## C15 ScNi2, -1% uniaxial strain along [001]
DFT (r2SCAN) results
volume: 13.3 Å³/atom
lab value: unstrained ScNi2 (Fd-3m): volume 13.84 Å³/atom (diffraction)